Benchmark for ZnSnP14 (Pnma)

### Band gap
| source | value | notes |
|---|---|---|
| lab | 1.6 eV | - |
| LAK | 1.69 eV | calculated |
| r2SCAN0 | 2.74 eV | calculated |
| DFT-HSE06 | 1.88 eV | calculated |
| DFT-PBEsol | 0.59 eV | calculated |
| optB88-vdW | 1.32 eV | calculated |
| DFT-r2SCAN | 1.43 eV | calculated |
| TASK | 1.76 eV | calculated |